Computed values

Hf36MoSn18P17 (P-3m1) was studied in r2SCAN meta-GGA, where its volume equals 20.6 Å³ per atom.
Within r2SCAN meta-GGA, Sr23RhHf4O32 (Amm2) is found to have a largest atomic moment of 2.02 μB, a magnetisation of 0.00 T and a lead of parallel spins over the best other order of -3 meV per magnetic atom.
Ba2Fe2Ge2N (C2/m) was studied in r2SCAN meta-GGA, where its volume equals 22.4 Å³ per atom.
Pb3O2Br2 (Pnma) was studied in r2SCAN+rVV10, where its depth of the self-trapped hole's level equals 1.13 eV and its hole self-trapping energy equals 0.446 eV.
Within HSE06 hybrid DFT, chalcopyrite CuGaTe2 is found to have a calculated least direct gap of 1.38 eV. In experiments on it, the band gap is 1.2 eV.
Within r2SCAN+rVV10, CeB4 (P4/mbm) is found to have a formation energy of -0.67 eV per atom.
A (101) slab of KAg2Te2 (P21/m) was studied in r2SCAN+rVV10, where its work function equals 3.85 eV.
LaAg2Si2 (I4/mmm) was studied in DFT (PBEsol), where its shear modulus equals 62 GPa and its Young's modulus equals 155 GPa.
A (010) slab of Li3BiSiO5 (Pna21) was studied in r2SCAN meta-GGA, where its surface energy equals 0.33 J/m².
LaYO2(O2) (Cm) was studied in HSE06 hybrid DFT, where its calculated least direct gap equals 5.59 eV and its calculated band gap with spin-orbit coupling equals 5.51 eV.
A (110) slab of double perovskite Ba2MnWO6 (Fm-3m) (on: cation) was studied in r2SCAN+U, where its adsorption energy of CO on a metal or metalloid ion equals -0.30 eV.
Within r2SCAN+rVV10, Sc3MgIn (I4mm) is found to have a volume of 23.0 Å³ per atom.
Within r2SCAN meta-GGA, Ra2HoSbO6 (Fm-3m) (remark: 4f moments left out) is found to have a net magnetic moment of 0.00 μB per atom.
Mn2GeO4 (Pnma) was studied in r2SCAN+U (remark: without LO-TO splitting), where its highest zone-center phonon frequency equals 763 cm⁻¹.
Within r2SCAN+U, TiV3O9 (P21/c) is found to have a density of 3.40 g/cm³ and an energy above competing phases of 47 meV/atom.
Within r2SCAN+rVV10, KMgP (P4/nmm) is found to have a calculated least direct gap of 2.37 eV.
HfTiN2 (C2/m) was studied in the RPA on the rivals' mixture (on r2SCAN's orbitals), where its energy above the rivals' mixture by the RPA equals 13 meV per atom.
Ag2Ga2Te3Se (C2) was studied in r2SCAN meta-GGA, where its electronic permittivity by r2SCAN equals 9.43.
Within r2SCAN meta-GGA, Ba3YRu2O9 (P63/mmc) is found to have a largest atomic moment of 1.36 μB, a magnetisation of 0.00 T and a lead of parallel spins over the best other order of -19 meV per magnetic atom.
Within r2SCAN meta-GGA, CdZnSi2As4 (I-4) is found to have a density of 4.88 g/cm³, an energy above competing phases of 12 meV/atom and a cohesive energy of 3.15 eV/atom.
The (115) surface of Pt6Si5 (P21/m) was studied in RPBE, where its surface energy equals 1.26 J/m².
Rb2CaCl4 (I4/mmm) was studied in r2SCAN+rVV10, where its calculated band gap equals 5.53 eV.
CdZn4Se4S (Imm2) was studied in r2SCAN meta-GGA, where its electronic permittivity by r2SCAN equals 6.25.
Within r2SCAN+rVV10, Zr2AsTe2 (R-3m) is found to have a density of 6.48 g/cm³, an energy above competing phases of -17 meV/atom, a cohesive energy of 5.18 eV/atom and a states at Fermi level of 0.34 per eV per atom.
Within HSE06+D3, rhombohedral BaCeO3 (R-3c) is found to have a calculated band gap of 4.23 eV. In experiments on BaCeO3 (Pnma), the optical gap is 3.1 eV (powder, onset of absorption edge, air-annealed, optical transmission).
Within HSE06 hybrid DFT, La2CrO6 (C2/c) is found to have a calculated band gap of 3.54 eV. When it is measured, the band gap is 2.39 eV (powder, diffuse reflectance absorption edge).
Cu2HfTe3 (C2/m) was studied in r2SCAN+rVV10, where its density equals 7.78 g/cm³, its energy above competing phases equals -24 meV/atom and its cohesive energy equals 4.29 eV/atom.
Sr2TaMoO6 (I4/m) was studied in r2SCAN+rVV10, where its formation energy equals -3.04 eV per atom.
Within r2SCAN meta-GGA, Mo3Zn3C (Fd-3m) is found to have a net magnetic moment of 0.00 μB per atom.
Within r2SCAN meta-GGA, Sr3MnRuO7 (Cmcm) is found to have a volume of 12.8 Å³ per atom.
WGa26As27 (F-43m) was studied in r2SCAN meta-GGA, where its volume equals 22.8 Å³ per atom.
Within r2SCAN meta-GGA, MnPtSb (F-43m) is found to have a largest atomic moment of 4.12 μB, a magnetisation of 0.81 T, a size of the spin polarisation at Fermi level of 43 % and a lead of parallel spins over the best other order of 125 meV per magnetic atom. In experiments on MnPtSb (F-43m), the ordered moment is 4.02 μB (for Mn, XMCD sum rules) and the saturation magnetisation is 0.691 T (bulk value, approximate).